Calculations on C8H7BrO2 (P-1) (pressurized to 6 GPa) with rVV10 yield a V/N of 8.4 Å^3/atom. When C8H7BrO2 (P-1) at ambient pressure is measured, the volume is 10.70 Å³/atom (173 K, diffraction). Calculations on LaIrSi (P2_13) (pressurized to 2 GPa) with OFR2 yield a V/N of 21.2 Å^3/atom. Measurements on LaIrSi (P213) at ambient pressure find a volume of 21.47 Å³/atom (diffraction). With r2SCAN, we obtain for chalcopyrite CuGaS2 (-1.2% (110) biaxial strain) a V/N of 18.3 Å^3/atom. In the lab, unstrained CuGaS2 (I-42d) shows a volume of 18.75 Å³/atom (diffraction). Calculations on ZrInAl2 (P4/mmm) with LDA yield a V/N of 18.0 Å^3/atom. Calculations on FeRh2S4 (P-1) (-1% [001] uniaxial strain) with r2SCAN yield a V/N of 16.6 Å^3/atom. Calculations on Ca4P2BrI (R-3m) with PET-MAD-S 1.6 (machine-learned potential) yield a V/N of 28.5 Å^3/atom. Calculations on Mg2Ni2Si3 (C2/m) (pressurized to 2 GPa) with GAM yield a V/N of 13.1 Å^3/atom. With SevenNet-0+D3(BJ) (machine-learned potential), we obtain for C2H4O2SSe (Pc) (-3% [010] uniaxial strain) a V/N of 11.8 Å^3/atom. Experimentally, unstrained C2H4O2SSe (Pc) has a volume of 11.87 Å³/atom (173 K, diffraction). Calculations on Pd4Cu5 (C2/m) with r2SCAN yield a V/N of 13.2 Å^3/atom. With r2SCAN, we obtain for NbO2 (I4_1/a) a V/N of 11.7 Å^3/atom. Calculations on C2HgN2S2 (C2/m) with rev-vdW-DF2 yield a V/N of 19.5 Å^3/atom. When it is measured, the volume is 20.12 Å³/atom (diffraction). With SevenNet-0 (machine-learned potential), we obtain for TiCoGe (P-62m) (+0.8% [0001] uniaxial strain) a V/N of 13.8 Å^3/atom. With HSE06, we obtain for CdB2O4 (I4/m) a V/N of 10.6 Å^3/atom. Calculations on Gd4MnFe3Si4 (I-42m) with PET-OMat-S (machine-learned potential) yield a V/N of 18.4 Å^3/atom. With r2SCAN, we obtain for MnPtCu2 (P4/mmm) (pressurized to 7.5 GPa) a V/N of 12.7 Å^3/atom. Calculations on C3H7NO2S (P2_12_12_1) with MACE-MPA-0+D3(BJ) (machine-learned potential) yield a V/N of 9.6 Å^3/atom. Experiment gives it a volume of 9.40 Å³/atom (30 K, diffraction). Calculations on TiNi4Au (F-43m) with optB88-vdW yield a V/N of 12.6 Å^3/atom. With rev-vdW-DF2, we obtain for InB4P3As2 (R3m) a V/N of 15.1 Å^3/atom. With PBEsol+D3(BJ), we obtain for LaSO (Cmce) (-2.4% (010) biaxial strain) a V/N of 18.0 Å^3/atom. Experiment gives unstrained LaSO (Cmce) a volume of 19.43 Å³/atom (diffraction). Calculations on TiNbCo4 (F-43m) with PET-OMat-S (machine-learned potential) yield a V/N of 12.4 Å^3/atom. Calculations on K2SnHfSe4 (Cmmm) (P2/m atomic arrangement with 62% mixed pairs) with r2SCAN yield a V/N of 28.8 Å^3/atom. Calculations on Lu2ScO2 (I4/mmm) with SOGGA yield a V/N of 21.1 Å^3/atom. Calculations on NaBaVF6 (P312) (+1% biaxial strain in the (0001) plane) with PBEsol yield a V/N of 16.5 Å^3/atom. Calculations on HfS3 (P2_1/m) (-0.5% [010] uniaxial strain) with rev-vdW-DF2 yield a V/N of 20.4 Å^3/atom. With LDA, we obtain for RuRh3Al4 (P4/mmm) a V/N of 12.8 Å^3/atom. With r2SCAN, we obtain for Nb6GaPt (Pm-3) a V/N of 17.2 Å^3/atom. Calculations on C6H2Cl2O4 (P21/c) (at 6 GPa) with PET-OMat-S+D3(BJ) (machine-learned potential) yield a V/N of 10.0 Å^3/atom. In experiments on C6H2Cl2O4 (P21/c) at ambient pressure, the volume is 12.31 Å³/atom (100 K, diffraction). With rigid-ion Morse (force field), we obtain for Sr2MnO3 (C2/c) (+1% (001) biaxial strain) (remark: not the ground state) a V/N of 16.2 Å^3/atom. Calculations on HfTi2N (Cmmm) with PBEsol yield a V/N of 14.4 Å^3/atom. With HSE06, we obtain for CsAuO (I4/mmm) a V/N of 27.6 Å^3/atom. In experiments on it, the volume is 26.54 Å³/atom (diffraction). With PBEsol, we obtain for Mg3Sn2S2Te3 (R3m) a V/N of 24.7 Å^3/atom. Calculations on delta-WN (P-6m2) with SG4 yield a V/N of 10.1 Å^3/atom. Experiment gives it a volume of 10.23 Å³/atom (diffraction).